Computed values

Q: What does DFT-PBEsol give for MgGeO3 (space group No. 12) (-1.5% biaxial strain in the (001) plane)?
A: The calculated lowest direct band-gap energy E_dir is 2.794 eV.
Measurements on unstrained MgGeO3 (Pbca) find an optical gap of 5.68 eV (polycrystal, 295 K, diffuse reflectance).